Formula, Symmetry, Case, Method, Remark, Average volume per atom [Å³ per atom], experiment
Sc2Lu2S4Br3Cl, "Fmm2, No. 42", -, PET-OMAD-S+D3(BJ) (machine-learned potential), -, 23.9, -
Al2Au3Ta, "P4/mmm, No. 123", -, PBEsol, -, 16.2, -
LiCaSr, "P4/nmm, No. 129", -, HSE06, -, 42.1, -
PtTa3Hf2, "R-3m, No. 166", -, MS-B86bl, -, 18.8, -
MgC2, "P42/mnm, No. 136", -, vdW-DF-cx, -, 12.8, -
Mg2Be2SeTe3, "R3m, No. 160", -, PBEsol, -, 25.7, -
Mg2K2Si2O7, "P-31m, No. 162", at 1.5 GPa, SCAN, -, 11.1, -
InS, "Pnnm, No. 58", -, LDA, doubtful: it relaxed to a cell whose proportions differ from the given one's by over 8%, 22.4, volume 23.29 Å³/atom (diffraction)
Pt5Rh, "C2/m, No. 12", -, BEEF-vdW, -, 15.7, -
Ga2Tl2S3Te, "P3m1, No. 156", -, LDA, -, 25.5, -
Hf2ZrNi, P4/mmm, -, LDA, -, 17.9, -
Sr4SSe3, "R-3m, No. 166", -, r2SCAN+D3(BJ), -, 29.5, -